First-principles data

The (001) surface of La2SO6 [C2/c] (7.9 Å film) was studied in DFT-PBEsol, where its calculated electronic band gap equals 3.97 eV. Experimentally, bulk La2SO6 (monoclinic, C2/c) has a band gap of 5.3 eV. The (111) surface of Ti3Sn [Pm-3m] (4.8 Å film) was studied in DFT-PBE, where its calculated electronic band gap equals 0.00 eV. The (11-20) surface of hexagonal-diamond Ge [P63/mmc] (10.0 Å film, hydrogen-capped) was studied in DFT-HSE06, where its calculated electronic band gap equals 1.72 eV. The (110) surface of MgZnO2 [P4/mmm] (10.7 Å film) was studied in DFT-PBEsol, where its calculated electronic band gap equals 1.19 eV. Measurements on Mg0.5Zn0.5O (alloy) find a band gap of 4.5 eV (film, metastable solid solution). Within DFT-PBEsol, Ba4HfZrPb2O12 [I4/mmm, #139] is found to have a calculated electronic band gap of 0.55 eV. Within DFT (LDA), a (010)-oriented surface of Li2GaAlO4 [C2/m, #12] (4.3 Å film) is found to have a calculated electronic band gap of 1.87 eV. Within DFT-PBEsol, a (11-20)-oriented surface of SnSi4C3Ge2 [P3m1, #156] (5.2 Å film) is found to have a calculated electronic band gap of 0.00 eV. Tl2AlInSe4 [I-42m, #121] was studied in HSE06@PBE, where its calculated electronic band gap equals 1.15 eV. ordered InSe0.5S0.5 [Pmn2_1, #31] was studied in HSE06@PBE, where its calculated electronic band gap equals 1.86 eV. The (001) surface of FeCo2Se4 [C2/m] (5.4 Å film) was studied in DFT-PBE, where its calculated electronic band gap equals 0.00 eV. Na3BiO4 [P2/c] was studied in DFT-HSE06, where its calculated electronic band gap equals 2.28 eV. Experiment gives it a band gap of 2.61 eV (monoclinic, powder). A 2D form of Hg3AsSe3SI [P6_3mc, #186] (3 layers) was studied in HSE06@PBE, where its calculated electronic band gap equals 1.58 eV. Within HSEsol, a (11-20)-oriented surface of TiSiC2 [P3m1, #156] (8.1 Å film) is found to have a calculated electronic band gap of 1.79 eV. Within LAK, a (001)-oriented surface of wolframite nickel tungsten oxide (5.0 Å film) is found to have a calculated electronic band gap of 1.84 eV. As measured, bulk NiWO4 (wolframite, P2/c) has a band gap of 2.97 eV. Li8HfO6 [R-3] was studied in DFT-HSE06, where its calculated electronic band gap equals 7.19 eV. Within DFT-HSE06, a (010)-oriented surface of Pb4SnSe5 [R-3m, #166] (4.3 Å film) is found to have a calculated electronic band gap of 1.91 eV.